Simulation summary

Formula; Space group; System; Theory; Remark; Result; experimental value
magnesium molybdenum nitride (MgMoN₂); P6₃/mmc; -; r2SCAN meta-GGA; -; "unit-cell parameter a 2.909 angstrom; c 10.53 angstrom; ρ_calc 6.382 g/cm^3; mean NN distance 2.126 angstrom; shortest interatomic distance 2.118 angstrom"; a = 2.924 Å (powder XRD)
zinc cadmium oxide (ZnCdO₄); P2₁/c; -; DFT (PBEsol); -; "mean clamped-ion dielectric constant 4.443; polarization-averaged long-wavelength refractive index 2.108"; -
Zn-Al compound Zn₁₃Al₂; R3̄m; neutral Al self-interstitial, 30-atom cell; r2SCAN meta-GGA; -; greatest distance moved by any host atom 0.182 angstrom; -
PtPdV₆Si₃Ge; Pm; -; DFT (PBEsol); -; "DOS within ~0.4 eV of EF 0.746 states/eV per atom; mixing enthalpy with respect to Pm PtPdV₆Si₄ and Pm PtPdV₆Ge₄ 5.258 meV/atom"; -
BeZn3Se4; P-43m; Sb substituting for Se, 1 in 16; HSE06 hybrid DFT; -; "calculated maximum gap around the Fermi energy 2.273 eV; calculated E_LUMO − E_HOMO 0.000 eV"; -
Ta-Ru compound Ta₈Ru; I4/mmm; (110)-oriented surface, 20.7 Å film; r2SCAN+SOC; -; DOS within ~0.2 eV of EF 0.942 states/eV per atom; -
Sr₃AsBi; Pmmn; -; r2SCAN meta-GGA; -; volume 36.5 Å³ per atom; -
Hf-Au compound Hf₂Au₃; -; (110)-oriented film, about 7 Å thick, with Cu for the outermost Au; DFT (PBEsol); -; "mean NN distance 2.774 angstrom; vertical distance between the top and bottom atoms 4.762 angstrom; first-neighbor distance from a substitutional site to the film's host atoms 2.755 angstrom"; -
La₂OS₂; Cmc2₁; -; r2SCAN meta-GGA; -; formation enthalpy -2.99 eV atom⁻¹; -
sodium lithium tantalum sulfide (Na₂LiTaS₄); P4̄2m; neutral Ta-on-Li antisite defect, 32-atom cell, from the pure elements; DFT-LDA; doubtful: it includes the strain energy of another functional's geometry; formation energy E_f 2.40 eV; -
yttrium scandium nitride (Y₃Sc₄N₇); Imm2; C substitutional on N (site 3 of 7), 1 in 14; r2SCAN+rVV10; -; substitution energy E_sub 4.11 eV; -
zirconium tin selenide (ZrSn₄Se₁₀); P3̄m1; -; HSE06+D3(BJ); -; "calculated maximum gap around the Fermi energy 1.129 eV; calculated E_LUMO − E_HOMO 1.129 eV"; -